Calculated properties

At the N12 level, monoclinic Al4NP2As in Cm shows an atomic volume of 17.3 Å3/atom. At the rVV10+SOC level, trigonal RaMgPH in P3m1 shows an atomic volume of 23.0 Å3/atom. According to r2SCAN, monoclinic SrMg4S5 in C2/m has an atomic volume of 19.6 Å3/atom. At the OFR2 level, L12 TiPd3 (+0.75% biaxial strain in the (111) plane) shows an atomic volume of 14.7 Å3/atom. Experimentally, unstrained TiPd3 (Pm-3m) has a volume of 13.94 Å³/atom (diffraction). According to BEEF-vdW, orthorhombic PtAl3 in Cmcm has an atomic volume of 15.4 Å3/atom. According to HSE06, rhombohedral ordered Sn1.5Ge1.5Pb in R3m has an atomic volume of 31.9 Å3/atom. According to PET-OMat-S (machine-learned potential), alpha-Ge3N4 (+2.4% biaxial strain in the (11-20) plane) has an atomic volume of 13.2 Å3/atom. At the WC level, HgZnSe2 in Cm (at 4 GPa) shows an atomic volume of 24.7 Å3/atom. According to PBEsol, Ca3ZnO in Pm-3m has an atomic volume of 21.6 Å3/atom. At the GFN1-xTB (tight binding) level, 8H-SiC (at 2.5 GPa) shows an atomic volume of 11.1 Å3/atom. In the lab, SiC (8-layer polytype, P63mc) at ambient pressure shows a volume of 10.34 Å³/atom (diffraction). At the r2SCAN level, orthorhombic BeHg2Cd2S5 in Imm2 shows an atomic volume of 23.1 Å3/atom. At the PBEsol level, orthorhombic Ca2CuO3 in Immm (+2% biaxial strain in the (100) plane) shows an atomic volume of 12.6 Å3/atom. In experiments on unstrained Ca2CuO3 (Immm), the volume is 12.56 Å³/atom (diffraction). At the PBEsol level, monoclinic In3GaAsPSb2 in Cm (-1% biaxial strain in the (001) plane) shows an atomic volume of 28.7 Å3/atom. At the HISS level, FeCoPt2Ni4 in C222 shows an atomic volume of 13.1 Å3/atom. At the HISS level, monoclinic Cs2KCdF6 in C2/m shows an atomic volume of 20.2 Å3/atom. According to LDA, CsGaPH in P3m1 has an atomic volume of 21.6 Å3/atom. At the HSE06 level, orthorhombic InSn2 in Fmmm shows an atomic volume of 27.0 Å3/atom. At the r2SCAN level, cubic BaSiF6 in Fm-3m (+1.5% biaxial strain in the (001) plane) shows an atomic volume of 20.2 Å3/atom. In the lab, unstrained BaSiF6 (R-3m) shows a volume of 13.08 Å³/atom (diffraction). According to SCAN, orthorhombic ZrGe in Cmcm (-1.5% biaxial strain in the (001) plane) has an atomic volume of 18.3 Å3/atom. At the PET-MAD-S 1.6 (machine-learned potential) level, BaPb3F8 in Pm-3m shows an atomic volume of 18.0 Å3/atom. At the r2SCAN level, CaLaLuZn in I4/mmm shows an atomic volume of 31.0 Å3/atom. At the r²SCAN+rVV10 level, triclinic AgCuCdGeSe3S in P1 shows an atomic volume of 23.4 Å3/atom. At the r2SCAN level, LaGaSe2 in P21 (at 4 GPa) shows an atomic volume of 23.7 Å3/atom. According to r2SCAN, orthorhombic WP2 in Cmc2_1 (+1% biaxial strain in the (100) plane) has an atomic volume of 15.0 Å3/atom. In experiments on unstrained WP2 (Cmc21), the volume is 14.64 Å³/atom (diffraction). At the r2SCAN level, kesterite Ag2ZnSiS4 shows an atomic volume of 20.8 Å3/atom. At the r2SCAN level, tetragonal Ir3In2Al in P4/mmm (+2.4% biaxial strain in the (001) plane) shows an atomic volume of 16.0 Å3/atom. At the r2SCAN level, orthorhombic Ta2WAl9 in Fmmm shows an atomic volume of 15.4 Å3/atom. According to MACE-MPA-0 (machine-learned potential), rhombohedral Zr3N in R-3c has an atomic volume of 18.2 Å3/atom. According to r²SCAN+D4, 9R perovskite BaSiO3 (-3% uniaxial strain along [1-100]) has an atomic volume of 11.6 Å3/atom. At the PBEsol level, monoclinic ordered Zr0.5Ti0.5Ge in P2/m shows an atomic volume of 17.1 Å3/atom. At the SevenNet-l3i5 (machine-learned potential) level, orthorhombic Eu2AgMg in Amm2 (remark: doubtful: it relaxed to a cell whose proportions differ from the given one's by over 8%) shows an atomic volume of 31.6 Å3/atom. At the r²SCAN-L level, tetragonal Pd2AuCu in P4/mmm shows an atomic volume of 15.2 Å3/atom.